DFT results

1. Ba2FeTaO6 (P4/mmm): HSEsol (remark: not the ground state) maximum site-projected spin moment 4.225 Bohr magnetons
2. As2H2O10PbRu2 (C2/m): LDA (remark: not the ground state) maximum site-projected spin moment 0.676 Bohr magnetons
3. MnI2 (P-3m1), at 6 GPa: HSE06 (remark: not the ground state) maximum site-projected spin moment 4.474 Bohr magnetons [measured: MnI2 (CdI2 type, P-3m1) at ambient pressure: ordered moment = 4.6 μB (for Mn, helimagnetic phase)]
4. KMnO4Y (Pbcm): r2SCAN maximum site-projected spin moment 2.760 Bohr magnetons
5. GdAlO3 (Pm-3m): r2SCAN+rVV10 maximum site-projected spin moment 6.753 Bohr magnetons [measured: GdAlO3 (Pnma): ordered moment = 6.1 μB (for Gd, below 0.83 of the Néel temperature, neutron diffraction)]
6. Cr2HfN4Zr (Cmmm), -4.5% biaxial strain parallel to (001): HSEsol maximum site-projected spin moment 3.100 Bohr magnetons
7. wolframite nickel(II) tungstate: mBJ maximum site-projected spin moment 1.798 Bohr magnetons [measured: ordered moment = 2.25 μB (single crystal, for Ni, single-crystal neutron diffraction)]
8. sodium ferrite (NaFeO2) (C2/m), -1% biaxial strain parallel to (001): PBE+U maximum site-projected spin moment 4.178 Bohr magnetons [measured: unstrained NaFeO2 (β, Pna21): ordered moment = 4.2 μB (for Fe, 290 K)]
9. FeLa2LiO6 (R-3), -1.2% biaxial strain parallel to (0001): r2SCAN maximum site-projected spin moment 2.529 Bohr magnetons, elastic strain energy 2.822 meV atom⁻¹, average in-plane stress (tensile positive) -2.994 GPa
10. Fe3GaO6 (R3), -1% biaxial strain parallel to (0001): LDA maximum site-projected spin moment 3.600 Bohr magnetons
11. S6Sn2V (P-3m1), -2% biaxial strain parallel to (0001): PBE+D3(BJ) maximum site-projected spin moment 1.014 Bohr magnetons, elastic strain energy 7.606 meV atom⁻¹, average in-plane stress (tensile positive) -3.230 GPa
12. Cs2F5NiRb (P4/mbm): r2SCAN maximum site-projected spin moment 1.720 Bohr magnetons
13. delafossite silver chromite: PBE (remark: not the ground state) maximum site-projected spin moment 2.416 Bohr magnetons
14. MoO6Sr2Ti (I4/m): rSCAN (remark: doubtful) maximum site-projected spin moment 1.190 Bohr magnetons
15. CoGe2S4Zn (P4/mmm): PBEsol (remark: doubtful) maximum site-projected spin moment 0.879 Bohr magnetons
16. BrClTi (Fddd): LDA maximum site-projected spin moment 1.848 Bohr magnetons
17. Cs2KCrF6 (Fm-3m): r2SCAN maximum site-projected spin moment 2.870 Bohr magnetons
18. CdCuCl4 (I-4): PBE maximum site-projected spin moment 0.459 Bohr magnetons
19. BaFe2SnO6 (R3), on the lattice of BaFe2TiO6: PBEsol maximum site-projected spin moment 3.597 Bohr magnetons
20. AlBi2O6Ru (Fm-3m), at 8 gigapascals: PBEsol (remark: doubtful) maximum site-projected spin moment 0.372 Bohr magnetons
21. ClINi, two-dimensional crystal, in-plane εxx = εyy = +0.5%: LDA+U maximum site-projected spin moment 1.486 Bohr magnetons
22. cadmium chromium sulfide thiospinel: LDA+U maximum site-projected spin moment 2.843 Bohr magnetons [measured: ordered moment = 3 μB (normal cubic spinel, single crystal, for Cr, 2 K, SQUID magnetometry)]
23. CrF7K2Rb (P4/mbm): PBE+U maximum site-projected spin moment 2.000 Bohr magnetons
24. Bi2BrNdO4 (P4/mmm): PW91 maximum site-projected spin moment 2.973 Bohr magnetons
25. As2CrO9Zn2 (P1): r2SCAN maximum site-projected spin moment 2.070 Bohr magnetons
26. manganese phosphorus trisulfide (MnPS3), two-dimensional crystal, at the lattice parameters of MnPSe3: LDA maximum site-projected spin moment 4.631 Bohr magnetons
27. Mo2ReS8Ti (P3m1), +3% biaxial strain parallel to (0001): WC maximum site-projected spin moment 0.001 Bohr magnetons
28. LaNa2NdO4 (I-4m2): PBEsol maximum site-projected spin moment 2.830 Bohr magnetons
29. F2Mn2O9Sn4 (C2/m): r2SCAN maximum site-projected spin moment 4.600 Bohr magnetons
30. Cr4O8Sr (R-3m): PBE+U maximum site-projected spin moment 2.870 Bohr magnetons
31. CoF4Zn (Cmmm): PBEsol+U maximum site-projected spin moment 2.785 Bohr magnetons
32. LiMn3O8Y (P3m1): r2SCAN maximum site-projected spin moment 2.910 Bohr magnetons